{"compound": "Hf2ZrS4Se2", "space_group": "C2", "method": "HSE06+D3", "calculated bandgap energy [eV]": 1.60}
{"compound": "Hf2SnGeO8", "space_group": "Pm", "method": "HLE17", "calculated widest band gap in the vicinity of the Fermi level [eV]": 2.503, "calculated energy gap between occupied and unoccupied states [eV]": 2.503}
{"compound": "cubic KTaO3", "system": "magnesium substitutional on potassium, 1-in-8 replacement", "method": "DFT-LDA", "calculated energy gap between occupied and unoccupied states [eV]": 0.000}
{"compound": "Zn8S3Se2Te3", "space_group": "Pm", "system": "antimony substitutional on selenium (site 2 of 2), 1-in-4 replacement", "method": "r²SCAN", "remark": "doubtful", "calculated widest band gap in the vicinity of the Fermi level [eV]": 0.535}
{"compound": "FeTi2O5", "space_group": "P-1", "system": "neutral oxygen vacancy defect (next to 1 Fe and 3 Ti), 32-atom supercell, elemental reference states", "method": "HSE", "E_form [eV]": 5.16}
{"compound": "CsMoO3", "space_group": "P2_1/m", "system": "(001) slab, d_slab = 14.2 Å", "method": "BLYP", "E_vac − E_VBM [eV]": 2.58}
{"compound": "In8PAs7", "space_group": "Amm2", "system": "Fe substituting for In (site 3 of 5), 1 in 16", "method": "BEEF-vdW", "remark": "doubtful: the moment doesn't fit the electron count, so bands are partly filled on this k-mesh", "total spin moment per cell [μ_B]": 4.705, "largest single-site spin moment (m_max) [μ_B]": 3.328}
{"compound": "CaPdF4", "space_group": "I4/mcm", "system": "Sr substituting for Ca, 1 in 4", "method": "GW (G0W0@r²SCAN)", "calculated energy gap between occupied and unoccupied states [eV]": 4.813}
{"compound": "LaIrSb", "space_group": "P-62m", "system": "(10-10) surface, 12.9 Å film", "method": "optB88-vdW", "remark": "doubtful: it includes the strain energy of another functional's geometry", "E_surf [J/m^2]": 1.12}
{"compound": "IrRhCuSi", "space_group": "F-43m", "method": "r²SCAN", "lattice constant a [angstrom]": 5.860}
{"compound": "MoMnFeGa", "space_group": "F-43m", "system": "Sn substituting for Ga, 1 in 8", "method": "rMS-RPBEl", "density of states within about 0.4 eV of the Fermi energy [states/eV per atom]": 0.318}
{"compound": "ZrSe2", "space_group": "P63mc", "system": "Te substituting for Se (site 2 of 2), 1 in 16", "method": "r²SCAN+D3(BJ)", "lattice constant a [angstrom]": 3.805, "c [angstrom]": 12.61, "mean dopant-site bond length (CN = 3) [angstrom]": 2.899, "ΔV/V (per-atom volumes) [%]": 1.684}
{"compound": "Zr6CuGa2", "space_group": "P31m", "system": "germanium substitutional on gallium, 1-in-12 replacement", "method": "GGA-PBEsol", "ΔE_sub [eV]": -0.78}
{"compound": "YCuSi", "space_group": "P63/mmc", "system": "(11-20) surface, 10.2 Å film", "method": "HSE", "density of states within about 0.2 eV of the Fermi energy [states/eV per atom]": 0.267}
{"compound": "Fe3Ga", "system": "(10-10)-cut slab, roughly 13 Å in thickness, outermost Fe sites occupied by Ti", "method": "r²SCAN", "remark": "doubtful", "total magnetic moment per atom [Bohr magnetons per atom]": 1.53}
{"compound": "KC2N5H4O6", "space_group": "P1", "system": "two-dimensional crystal, 2-layer slab", "method": "rVV10", "calculated smallest direct gap [eV]": 1.537}
{"compound": "LaCuO3", "space_group": "R-3c", "system": "Zr substituting for Cu, 1 in 8", "method": "GGA-PBEsol", "ΔE_sub [eV]": -7.63}
{"compound": "IrRh3", "space_group": "Pm-3m", "method": "GGA-PBEsol", "V/N [Å^3/atom]": 13.6}
{"compound": "SnP2O6F2", "space_group": "P-3", "system": "two-dimensional crystal, 1L", "method": "rev-vdW-DF2", "E_form [eV atom⁻¹]": -2.27}
{"compound": "1T-PdSe2", "space_group": "P-3m1", "system": "neutral Pd vacancy, 27-atom cell", "method": "rVV10", "density of states within about 0.4 eV of the Fermi energy [states/eV per atom]": 0.508}
{"compound": "TaW5Mo4", "space_group": "P4/mmm", "method": "PET-OMAD-S (machine-learned potential)", "B0 [GPa]": 270}
{"compound": "Ti3Ag2", "space_group": "I4/mmm", "system": "neutral Ti vacancy (next to 8 Ti), 25-atom cell, Ag-rich", "method": "GGA-PBEsol", "E_form [eV]": 1.79}
{"compound": "Mo3VS5Se3", "space_group": "Pm", "method": "r²SCAN+D3(BJ)", "density of states within about 0.4 eV of the Fermi energy [states/eV per atom]": 0.319}
{"compound": "Cs2CoSeSF", "space_group": "P3m1", "method": "HSE", "remark": "doubtful", "direction-averaged hole mass mh (harmonic mean) [mₑ]": 1.431}
{"compound": "EuGa", "space_group": "C2/m", "method": "HISS", "total magnetic moment per atom [Bohr magnetons per atom]": 3.55}
{"compound": "In2Te3", "space_group": "C2/m", "lab value": "In2Te3 (F-43m): volume = 35.18 Å³/atom (diffraction)", "method": "r²SCAN+D3(BJ)", "V/N [Å^3/atom]": 35.9}
{"compound": "NiZrP2", "space_group": "P4/nmm", "method": "r²SCAN", "density of states within about 0.4 eV of the Fermi energy [states/eV per atom]": 0.484}
{"compound": "Co5Ni4Ag3", "space_group": "Cm", "method": "r²SCAN", "remark": "doubtful: it relaxed to a cell whose proportions differ from the given one's by over 8%", "density of states within about 0.4 eV of the Fermi energy [states/eV per atom]": 0.883, "near-EF spin polarization [%]": -67.59, "largest single-site spin moment (m_max) [μ_B]": 2.099}
{"compound": "In3Ga2As3Sb2", "space_group": "F222", "system": "iron substitutional on gallium, 1-in-6 replacement", "method": "HSE", "calculated widest band gap in the vicinity of the Fermi level [eV]": 0.288, "calculated energy gap between occupied and unoccupied states [eV]": 0.288, "total spin moment per cell [μ_B]": 5, "largest single-site spin moment (m_max) [μ_B]": 3.693}
{"compound": "KIBr2", "space_group": "R-3m", "system": "neutral bromine vacancy defect, 28-atom supercell, elemental reference states", "method": "r²SCAN+D3(BJ)", "E_form [eV]": 1.49}
{"compound": "Mo2RhPt", "space_group": "Pmm2", "system": "neutral molybdenum vacancy defect (site 2 of 2), 32-atom simulation cell", "method": "r²SCAN", "average outward relaxation of the first-neighbor shell around the defect [angstrom]": -0.025, "maximum host-atom displacement Δr_max [angstrom]": 0.081}
{"compound": "PbSnS2", "space_group": "R-3m", "system": "neutral tin vacancy defect, 32-atom simulation cell", "lab value": "undoped PbSnS2 (Pnma): optical gap = 1.05 eV", "method": "B3LYP", "calculated widest band gap in the vicinity of the Fermi level [eV]": 1.050, "calculated energy gap between occupied and unoccupied states [eV]": 1.050}